Na3POS3 (Cmc21): theory against experiment

Volume
- calculated, r2SCAN: 20.25 Å³/atom
- calculated, r2SCAN+rVV10: 19.84 Å³/atom
- calculated, PBE: 21.05 Å³/atom
- measured: 20.36 Å³/atom (diffraction)